compound, symmetry, theory, result, experimental value
monoclinic SrCdSnO4, P2/m, HSE06, computed E_g^dir 3.49 eV; density 6.62 g/cm³; energy above the convex hull of competing phases 50 meV/atom, -
monoclinic SbSeI, C2/m, r2SCAN+D4, V/N 32.8 Å^3/atom, SbSeI (Pnma): volume = 31.15 Å³/atom (diffraction)
orthorhombic Cs2InBiH2, Imm2, G0W0@r2SCAN (with r2SCAN's spin-orbit coupling added), "computed minimum direct band gap (G0W0+SOC) 1.83 eV; computed direct QP gap minus fundamental QP gap (G_0W_0, SOC included) 0.02 eV", -
monoclinic Mg2WRe2O12, C2/c, r2SCAN, V/N 17.7 Å^3/atom, -
tetragonal LiMoSi, P4/nmm, PBEsol, computed band gap E_g 0.00 eV, -
orthorhombic MgPtSi, Pnma, r2SCAN+rVV10, density 8.63 g/cm³; energy above the convex hull of competing phases -6 meV/atom; cohesive energy per atom 5.01 eV/atom; density of states at the Fermi level 0.27 per eV per atom, -
monoclinic ordered Rb0.5K0.5CuH2, C2, r2SCAN, ΔE_f -0.20 eV/atom, -
monoclinic NbMoO5Br, Cm, r2SCAN+rVV10, density 4.72 g/cm³; energy above the convex hull of competing phases 64 meV/atom; cohesive energy per atom 5.75 eV/atom, -
CsLaO2, P63/mmc, r2SCAN, density 5.96 g/cm³; energy above the convex hull of competing phases -75 meV/atom; cohesive energy per atom 5.37 eV/atom, -
tetragonal La2BiN, P4/nmm, r2SCAN+rVV10, ΔE_f -1.52 eV/atom, -
InCl, Fm-3m, "r2SCAN, averaged at 300 K", average hole effective mass 0.36 m_0, -
monoclinic Ba2As2O7, C2, r2SCAN, net spin moment 0.00 μ_B/atom, -
cubic LaAl3, Pm-3m, r2SCAN, ΔE_f -0.29 eV/atom, "LaAl3 (P63/mmc): formation enthalpy = -176 kJ/mol (powder, direct calorimetry)"
tetragonal Zr2MoCd, P4/mmm, PBEsol, Allen–Dynes logarithmic average frequency 14.0 meV; London penetration depth λ_L in the clean limit 55 nm; ξ_clean 188 nm; spread of SC gap Δ(k) over the FS 68 %; electron–phonon coupling constant times mean square phonon energy 160 meV²; clean-limit depairing current density 17 MA/cm², -
LiCa2AsO, Ima2, HSE06, computed band gap E_g 1.76 eV, -
Zr2TiTc2, I4/mmm, PBEsol, Allen–Dynes logarithmic average frequency 14.9 meV; London penetration depth λ_L in the clean limit 62 nm; ξ_clean 25 nm; spread of SC gap Δ(k) over the FS 66 %; electron–phonon coupling constant times mean square phonon energy 288 meV², -